Calculated properties

Calculations on cubic TlBr3 (I4132) with r2SCAN meta-GGA yield a volume of 45.6 Å³/atom.
With r2SCAN meta-GGA, we obtain for Ba2PdTiO6 (Fm-3m) a volume of 12.8 Å³/atom.
Calculations on Sr2Co2NiSi5 (P4mm) with r2SCAN meta-GGA yield a volume of 16.7 Å³/atom.
With r2SCAN meta-GGA, we obtain for orthorhombic BaCdZn (Imm2) a volume of 28.8 Å³/atom.
Calculations on FeCrWO6 (P-421m) with PBE+U yield a volume of 10.9 Å³/atom.
Calculations on WO2I2 (C2/c) with HSE06+D3 yield a volume of 24.1 Å³/atom.
With r2SCAN meta-GGA, we obtain for rhombohedral CaTiO3 (R-3) a volume of 12.1 Å³/atom. Measurements on CaTiO3 (Pnma) find a volume of 11.18 Å³/atom (diffraction).
Calculations on orthorhombic TlPaF6 (Cmme) with r2SCAN meta-GGA yield a volume of 18.0 Å³/atom.
With r2SCAN meta-GGA, we obtain for tetragonal VRhAs (P4/nmm) a volume of 14.8 Å³/atom.
Calculations on ZnS (R-3m) with r2SCAN+rVV10 yield a volume of 20.1 Å³/atom. In experiments on ZnS (10-layer polytype, P63mc), the volume is 19.76 Å³/atom (diffraction).
With r2SCAN+rVV10, we obtain for triclinic FeSeCl7 (P1) a volume of 26.4 Å³/atom. In experiments on FeSeCl7 (P1), the volume is 27.82 Å³/atom (diffraction).
With r2SCAN+rVV10, we obtain for Tl3BSe3 (P21/m) a volume of 27.1 Å³/atom. Experimentally, it has a volume of 27.18 Å³/atom (diffraction).
Calculations on Li3Mg3Cu (R3m) with r2SCAN meta-GGA yield a volume of 18.2 Å³/atom.
Calculations on orthorhombic K2PtTe2 (Immm) with rev-vdW-DF2 yield a volume of 32.0 Å³/atom.
Calculations on cubic CaCr2Te4 (Fd-3m) with r2SCAN meta-GGA yield a volume of 31.0 Å³/atom.
With r2SCAN meta-GGA, we obtain for Ba2YCuO4 (P4/mmm) a volume of 19.2 Å³/atom.
With r2SCAN meta-GGA, we obtain for spinel MnCr2S4 a volume of 18.4 Å³/atom. In experiments on it, the volume is 18.45 Å³/atom (diffraction).
Calculations on Cs4Sn3Br12 (P4/m) (no spin) with r2SCAN+rVV10 yield a volume of 36.4 Å³/atom.
Calculations on triclinic AgVP2Se6 (P1) with r2SCAN+rVV10 yield a volume of 23.4 Å³/atom. Experiment gives AgVP2Se6 (C2) a volume of 23.35 Å³/atom (diffraction).
With DFT (PBE), we obtain for hexagonal HgF2 (P63/mmc) a volume of 13.8 Å³/atom. Experiment gives HgF2 (Fm-3m) a volume of 14.17 Å³/atom (diffraction).
With r2SCAN meta-GGA, we obtain for orthorhombic CaO2 (Pna21) a volume of 12.4 Å³/atom.
Calculations on Ba3PbBr8 (Pm-3m) with r2SCAN+rVV10 yield a volume of 36.2 Å³/atom.
Calculations on orthorhombic ReFeP (Pnma) with r2SCAN meta-GGA yield a volume of 13.6 Å³/atom.
Calculations on cubic CsClO3 (P213) with DFT (PBE) yield a volume of 25.0 Å³/atom. Measurements on CsClO3 (R3m) find a volume of 19.67 Å³/atom (298 K, diffraction).
With r2SCAN meta-GGA, we obtain for YIr5 (P6/mmm) a volume of 17.2 Å³/atom.
With r2SCAN+rVV10, we obtain for hexagonal B8Se12S3I6 (P63/m) a volume of 28.8 Å³/atom.
Calculations on Rb3Na2Os2O11 (P1) with r2SCAN meta-GGA yield a volume of 17.2 Å³/atom.
Calculations on tetragonal NaMnSbO4 (P4/nmm) with r2SCAN+U yield a volume of 12.8 Å³/atom.
With r2SCAN+D4, we obtain for triclinic NSOF5 (P-1) a volume of 14.2 Å³/atom.
Calculations on Li2SnSe3 (Cc) with r2SCAN meta-GGA yield a volume of 25.7 Å³/atom. As measured, it has a volume of 25.08 Å³/atom (173 K, diffraction).
With r2SCAN meta-GGA, we obtain for orthorhombic MoCoNi3B5 (Amm2) (spin polarisation off) a volume of 8.4 Å³/atom.
Calculations on cubic KRuWO6 (F-43m) with r2SCAN meta-GGA yield a volume of 12.5 Å³/atom.